Computed values

When CaAgTeF (space group P4/nmm) (under uniaxial strain of -0.5% in the [001] direction) is calculated with HSE06, the mean transverse strain ε_trans is 0.151 %.
When HgMg2S2Te (space group P3m1) is calculated with LDA, the volume per atom is 26.1 Å³ per atom.
We ran SG4 on CaAgTe2 (space group P4/mmm) and found that its volume per atom is 27.4 Å³ per atom.
When CrRhTe (space group Cmcm) (at 4 gigapascals) is calculated with LDA, the average DOS within approximately ±0.2 eV of the Fermi level is 0.466 states/eV per atom.
When HP1-SiS2 (sheared by +1.2% between the [010] and [100] axes) is calculated with r2SCAN+D3(BJ), the hole conductivity effective mass (directional harmonic mean) is 1.481 mₑ, the energy relative to the unstrained structure is 0.114 meV per atom and the σ_shear is 0.138 GPa.
We ran HSE06 on Cu4ZnCdSn2S8 (space group C2) (+2% equibiaxial strain in (001), other strain components zero) and found that its theoretical Eg (direct) is 1.289 eV, its energy relative to the unstrained structure is 7.777 meV per atom and its average in-plane stress (tensile positive) is 2.915 GPa.
When Co5Mo3 (space group P4/mmm) is calculated with r2SCAN, the a-axis length is 4.313 angstrom, the c-axis lattice parameter is 10.83 angstrom, the volumetric mass density is 9.601 g/cm3 and the mean nearest-neighbor separation is 2.522 angstrom.
When TiNi7 (space group P-6m2) is calculated with HSE06, the magnetic moment per atom is 0.44 μB per atom.
When D022 NbNi3 ((001) in-plane biaxial strain of -0.75%) is calculated with PET-MAD-S 1.6 (machine-learned potential), the volume per atom is 12.0 Å³ per atom. When unstrained NbNi3 (I4/mmm) is measured, the volume is 12.14 Å³/atom (diffraction).
We ran PBEsol on Sr4Zr4O11 (space group Amm2) and found that its volume per atom is 14.5 Å³ per atom.
When MoCu2B4 (space group Immm) is calculated with PBEsol, the volume per atom is 8.8 Å³ per atom.
We ran PBEsol on Pd4AuCuSn2 (space group Pmmm) and found that its E_form is -0.38 eV per atom.